1. Al$_{6}$As$_{5}$P in #157, (10$\bar{1}$0) surface plane, 18.1 Å thick film: DFT (LDA) (remark: doubtful: it includes the strain energy of another functional's geometry) surface energy σ 0.84 J/m²
2. SmMn2Si2 in I4/mmm, Ge substituting for Si, 1 in 10: MACE-MPA-0 (machine-learned potential) substitution energy 0.34 eV
3. ordered In$_{0.25}$Ga$_{0.75}$P in #160, As dopant on a P site (site 1 of 4), 1 of 16 replaced: DFT (LDA) computed maximum gap around the Fermi energy 0.758 eV, computed energy of the lowest unoccupied state relative to the highest occupied state 0.758 eV
4. LiC in Immm, (010) surface, 9.6 Å film: DFT-PBEsol average distance from each atom to its closest neighbor 1.708 Å, slab thickness between the outermost nuclei 8.220 Å, shortest interatomic distance 1.259 Å
5. MoPt2-type VNi$_{2}$: DFT-PBE a 2.537 Å, lattice parameter b 3.564 Å, lattice constant c 7.621 Å, crystal density 8.113 g/cm^3, average distance from each atom to its closest neighbor 2.525 Å, shortest interatomic distance 2.522 Å [observed: a = 2.559, b = 3.549, c = 7.641 Å (diffraction, on the paper's own axes)]
6. MnFePd3Ni3 in Pmmm: DFT-r2SCAN D(E) averaged from about 0.4 eV below to about 0.4 eV above E$_{F}$ 0.537 states/eV per atom, spin polarization near the Fermi level -46.95 %, highest spin magnetic moment among all atomic sites 3.990 μB
7. GaS in #166, sheet, 1-layer: rVV10 computed lowest direct bandgap 2.171 eV [observed: GaS (3-layer polytype, R-3m): band gap 2.55 eV (film, room-temperature photoluminescence)]
8. CuSn$_{4}$ in #68: MACE-MPA-0 (machine-learned potential) (remark: without LO-TO splitting) highest Γ-point phonon frequency 136 cm^-1
9. YScInN$_{3}$ in #156, neutral In on the Sc site (site 1 of 2), 36-site supercell: DFT-PBEsol mean radial displacement of the defect's first coordination shell (positive outward) 0.062 Å, greatest distance moved by any host atom 0.086 Å
10. Sr$_{2}$Zr$_{2}$Ir$_{4}$Ga in #12, Hf dopant on a Zr site, Hf doping level: 25%: DFT-PBE D(E) averaged from about 0.4 eV below to about 0.4 eV above E$_{F}$ 0.612 states/eV per atom
11. c-Si, (111) surface plane, film thickness: 9.4 Å, termination: H: SCAN CBM depth below vacuum 3.64 eV
12. ordered Mg$_{0.5}$Zn$_{0.5}$O in #156, Cu dopant on a Zn site (site 1 of 2), 1 of 8 replaced: DFT-PBE net spin magnetisation per cell 1 μB, highest spin magnetic moment among all atomic sites 0.564 μB
13. FeCo4 in I4/mmm: MACE-MPA-0 (machine-learned potential) (remark: without LO-TO splitting) highest Γ-point phonon frequency 222 cm^-1
14. Ga$_{2}$AlAs$_{3}$ in #119, (100) surface plane, 10.2 Å thick film: DFT-PBE CBM depth below vacuum 4.22 eV
15. In$_{7}$Te$_{10}$ in #155, I dopant on a Te site (site 2 of 5), 1 of 20 replaced: DFT-r2SCAN computed maximum gap around the Fermi energy 1.066 eV, computed energy of the lowest unoccupied state relative to the highest occupied state 0.000 eV
16. InAl2Sb3 in P1, neutral In vacancy (site 1 of 2), 24-atom cell: PBE+D3(BJ) computed maximum gap around the Fermi energy 0.566 eV, computed energy of the lowest unoccupied state relative to the highest occupied state 0.000 eV
17. MnCoSn2 in Fm-3m, (110) surface, 6.7 Å film: MACE-MPA-0 (machine-learned potential) (remark: not the ground state) surface energy σ 0.39 J/m²
18. TaMo2ReS8 in Pmm2, S-site N (next to 1 Mo and 2 Ta), 1 of 16 replaced: r2SCAN+D3(BJ) a 3.219 Å, lattice parameter b 11.99 Å, lattice constant c 5.532 Å, average nearest-neighbor distance at the 3-coordinate dopant site 2.000 Å, relative change in volume per atom -0.846 %
19. PtPdGeSi in #26, (010) surface plane, 6.1 Å thick film: MS2 (remark: doubtful: it includes the strain energy of another functional's geometry) surface energy σ 1.83 J/m²
20. Ga$_{3}$TeSe$_{2}$ in #8: PBE+D3(BJ) computed energy band gap 0.58 eV
21. Al$_{6}$AsP$_{2}$Sb$_{3}$ in #8, (010) surface plane, 18.6 Å thick film: PBE0@PBE computed lowest direct bandgap 2.168 eV
22. ZnIn3Al6 in P1: MACE-MPA-0 (machine-learned potential) Debye temperature from elastic constants 169.5 K
23. SiC in #119, neutral Si on the C site, -1.2% biaxial strain in the (001) plane, 32-atom supercell: HSE06@PBE computed maximum gap around the Fermi energy 1.181 eV, computed energy of the lowest unoccupied state relative to the highest occupied state 1.181 eV [observed: undoped SiC (8H, P63mc): band gap 2.86 eV (indirect, exciton gap)]
24. tetragonal WSi$_{2}$ in #139: AM05 (remark: doubtful: it includes the strain energy of another functional's geometry) formation energy per atom -0.50 eV/atom [observed: formation enthalpy -94.1 kJ/mol (298 K)]